Compound & Symmetry & System & experimental value & Theory & Remark & Result \\
\hline
SrPt2As2 & #129 & -1.5% (001) biaxial strain & - & MACE-MPA-0 (machine-learned potential) & - & atomic volume 20.2 Å3/atom \\
SbO2F & P42/mmc & - & - & PBEsol & - & unit cell dimension a 3.946 Å; c-axis lattice parameter 7.624 Å; ρ 4.832 g/cm3; average nearest-neighbor distance 1.940 Å \\
LiSn3O4 & #65 & 20 GPa & - & LDA & doubtful: it relaxed to a cell whose proportions differ from the given one's by over 8% & electronic DOS in a window of about ±0.2 eV centered on the Fermi energy 0.264 states/eV per atom \\
selenium disulfide & #5 & 2 GPa & - & PBE+D3(BJ) & doubtful & directional harmonic mean hole mass ⟨1/mh*⟩⁻¹ 0.411 mₑ \\
Eu2BN2I & #11 & - & - & PBE+U & - & magnetization M 2.33 Bohr magnetons per atom \\
silver niobate & #63 & uniaxial strain ε = +1% along [001] & - & PBEsol & - & longest center-to-vertex distance in the Ag coordination polyhedron 2.884 Å; mean transverse normal strain -0.245 % \\
Pb2ZrTaO6 & #123 & - & - & PBEsol & - & electronic DOS in a window of about ±0.2 eV centered on the Fermi energy 0.436 states/eV per atom \\
In4Te2SeS & - & atomically thin sheet, -0.75% uniaxial strain along the shortest lattice vector & - & PBE & - & unit cell dimension a 4.151 Å; cell length b 7.249 Å; average nearest-neighbor distance 2.725 Å; thickness t measured between outermost atomic centres 5.526 Å; shortest Se–neighbor distance in the first coordination shell 2.707 Å; longest center-to-vertex distance in the Se coordination polyhedron 2.726 Å \\
W4S7Se & #156 & uniaxial strain ε = -1% along [11-20] & - & rev-vdW-DF2 & doubtful & CBM effective mass 0.57 mₑ \\
Sc2AlN3 & I-4m2 & - & - & PBEsol0 & - & calculated energy gap 3.97 eV \\
Sr2Ni2Sn & #15 & - & - & PBE & - & maximum site-projected spin moment 0.000 μ_B \\
LiMn2O3 & #15 & +3% (100) biaxial strain & - & MACE-MPA-0 (machine-learned potential) & not the ground state & atomic volume 10.7 Å3/atom \\
InS & C2/m & - & InS (Pnnm): band gap = 1.9 eV (single crystal, 300 K, optical measurements) & PBE+D3(BJ) & - & calculated energy gap 0.79 eV \\
aluminum nitride & - & uniaxial strain ε = +1.2% along [0001] & unstrained AlN (2H, P63mc): density = 3.26 g/cm³; unstrained AlN (P63mc): a = 3.11, c = 4.982 Å (fully relaxed) & PBEsol & - & unit cell dimension a 3.106 Å; c-axis lattice parameter 5.043 Å; ρ 3.230 g/cm3; average nearest-neighbor distance 1.894 Å; shortest Al–neighbor distance in the first coordination shell 1.894 Å; longest center-to-vertex distance in the Al coordination polyhedron 1.913 Å \\
HfW2GeO8 & P4/mmm & - & - & PBE & doubtful: it includes the strain energy of another functional's geometry & ΔEf -1.97 eV atom⁻¹ \\
WMo6 & R-3 & -3% biaxial strain in the (0001) plane & - & PBEsol & - & atomic volume 15.0 Å3/atom \\
In2AlGaO6 & #8 & - & - & MACE-MPA-0 (machine-learned potential) & - & ΔEf -2.05 eV atom⁻¹ \\
MgAu2Al & #194 & uniaxial strain ε = -2% along [0001] & - & PBE & doubtful & strain energy Es 3.576 meV/atom \\
TiCo6Ge6 & #191 & -2.4% (11-20) biaxial strain & - & PBEsol & - & electronic DOS in a window of about ±0.4 eV centered on the Fermi energy 0.737 states/eV per atom; average in-plane stress (tensile positive) -11.42 GPa \\
Sr2ZrCAs4 & #12 & - & - & PET-MAD-S 1.6 (machine-learned potential) & without LO-TO splitting & highest phonon wavenumber at q = 0 (without LO–TO splitting) 246 cm^-1 \\
Sn2Te3S & R-3m & - & - & PBEsol & - & atomic volume 29.7 Å3/atom \\
W3MoSe6Te2 & #25 & uniaxial strain ε = +2% along [001] & - & LDA (VWN) & - & calculated energy gap 0.69 eV \\
YSc3AlN5 & #160 & - & - & MACE-MPA-0 (machine-learned potential) & - & bulk elastic modulus 192 GPa \\
MgZnO2 & P-4m2 & - & - & PBEsol & - & unit cell dimension a 3.252 Å; c-axis lattice parameter 4.482 Å; ρ 4.264 g/cm3; average nearest-neighbor distance 1.971 Å; shortest Mg–neighbor distance in the first coordination shell 1.967 Å; longest center-to-vertex distance in the Mg coordination polyhedron 1.967 Å \\